Computed values

CrSBr in Pmmn by HISS => calculated Eg 2.27 eV; vs measured: optical gap = 1.34 eV (295 K, exciton resonance from polarised reflectance)
Th4N4Cl3F in Cm, monoclinic by DD-RSH-CAM => calculated Eg 3.98 eV
ScCuS2 in P-421m by r²SCAN => calculated Eg 1.08 eV; vs measured: ScCuS2 (P3m1): band gap = 2.05 eV (powder, diffuse reflection spectroscopy)
AuAgRh2Hf8 in I4/mmm, tetragonal, ε_biax = -3% in the (110) plane, all other strains zero by r²SCAN => calculated Eg 0.00 eV
FrYSe2 in R-3m by HISS => calculated Eg 3.02 eV
TaNb7 in I4/mmm, tetragonal by HSEsol => calculated Eg 0.00 eV
Ga2AlPN2 in Imm2 by optB88-vdW (remark: doubtful: the gap is so narrow that the bands may be crossed or inverted) => calculated Eg 0.05 eV
RbCs3Se2 in P-4m2, tetragonal by HSE => calculated Eg 2.56 eV
PbS in R3m by HSE => calculated Eg 2.11 eV; vs measured: PbS (galena, Fm-3m): band gap = 0.4 eV
rhombohedral perovskite GaLaO3, ε_biax = +3.6% in the (0001) plane, all other strains zero by TASK => calculated Eg 4.49 eV; vs measured: unstrained GaLaO3 (orthorhombic perovskite, Pnma): band gap = 4.4 eV
Ba3P2S8 in R-3m by r2SCAN+D3(BJ)-ATM => calculated Eg 2.07 eV
TlPF6 in R-3m, rhombohedral, under biaxial strain of +0.8% in the (0001) plane by DFT-LDA => calculated Eg 5.83 eV
CrZr2N in P-3m1, trigonal by HSE => calculated Eg 0.00 eV
Mo6Ge2P in P-62m, hexagonal, at the lattice parameters of V6Ge2P by HSE => calculated Eg 0.00 eV
CsRbH4As2 in Pm by B3PW91 => calculated Eg 2.80 eV
In3B2NAs4 in R3m by HSE => calculated Eg 0.00 eV
Al2GaBSb4 in Pmm2, orthorhombic by HSE => calculated Eg 0.67 eV
Mg3Cu2Zn in Cmmm by AM05 => calculated Eg 0.00 eV
AgRbCl2 in P4/nmm, tetragonal by RS-DDH => calculated Eg 4.91 eV
h-ZrRuP in P-62m by HSE => calculated Eg 0.00 eV; vs measured: band gap = 0 eV (a metal, no gap)
beta-Mg2Si, uniaxially strained by -1.2% along [001] by DFT-LDA => calculated Eg 0.17 eV; vs measured: unstrained Mg2Si (cubic, Fm-3m): band gap = 0.77 eV
AgScSe2 in P-421m, tetragonal by RS-DDH => calculated Eg 1.19 eV
BiBaBS4 in C2/m, monoclinic by HSE => calculated Eg 2.78 eV; vs measured: band gap = 2.34 eV (experimental value quoted from Geng et al.)
GaAu3Ca2 in Cm, monoclinic by PBEsol+D3(BJ) => calculated Eg 0.00 eV
SnIn3AgAu in Pmm2, orthorhombic, 4.5 GPa by HISS => calculated Eg 0.00 eV
rhombohedral perovskite NbKO3 by r²SCAN => calculated Eg 2.74 eV
Ag2TeI4 in I4/m, tetragonal, under biaxial strain of +0.8% in the (100) plane by GGA-PBEsol => calculated Eg 1.44 eV
Ti4Si3Ge in Cmmm, orthorhombic by HSE => calculated Eg 0.00 eV
InTaO4 in C2/m by HSE03 => calculated Eg 5.13 eV
Ca5Au2O8 in I4/mmm by AM05 => calculated Eg 1.27 eV
NiRh2ZnC in P4/mmm, tetragonal by HISS => calculated Eg 0.00 eV
Sc4In2O in I4/mmm by HSE => calculated Eg 0.00 eV